compound & space group & case & functional & remark & result & measured \\
\hline
B$_2$NP & R3m & - & GFN1-xTB (tight binding) & - & electron effective mass m* 0.70 m₀ & - \\
Ti$_2$TaNbSi$_8$ & Cm & - & PET-MAD-S 1.6 (machine-learned potential) & - & average volume per atom 14.3 A^3/atom & - \\
Sr2ZrHfO6 & Fm-3m & - & HSE06@PBE & - & calculated band gap 5.37 eV & - \\
CaFe$_{10}$Si$_2$ & P4/nmm & - & PBE & - & unit-cell edge length a 8.314 Å; unit cell dimension c 4.792 Å & - \\
cadmium monoxide & F$\bar{4}$3m & (001)-plane biaxial strain: +1.5%, cell clamped out of plane & LDA & - & lowest q = 0 optical phonon frequency ν$_{opt}$ (minus sign if imaginary) 327.6 cm-1 & - \\
SnSe$_2$O$_6$ & Pa$\bar{3}$ & - & optB86b-vdW & doubtful: it includes the strain energy of another functional's geometry & E$_f$ -1.19 eV atom⁻¹ & - \\
ferberite (ferrous tungstate) & P2/c & ferromagnetic configuration & PBE & - & unit-cell edge length a 4.724 Å; lattice constant b 5.742 Å; unit cell dimension c 4.991 Å; density 7.450 g/cm3; average nearest-neighbor distance 1.908 Å; β (conventional cell) 90.40 ° & FeWO4 (P2/c): a = 4.742, b = 5.722, c = 4.971 Å (synchrotron powder XRD, on the paper's own axes); FeWO4 (ferberite, P2/c): density 7.45 g/cm³ \\
cesium cadmium trichloride & Pm$\bar{3}$m & with the lattice vectors of CsCdBr$_3$ & HSE06 & - & calculated band gap 2.75 eV & unstrained CsCdCl3 (P63/mmc): optical gap 4.75 eV (optical absorption) \\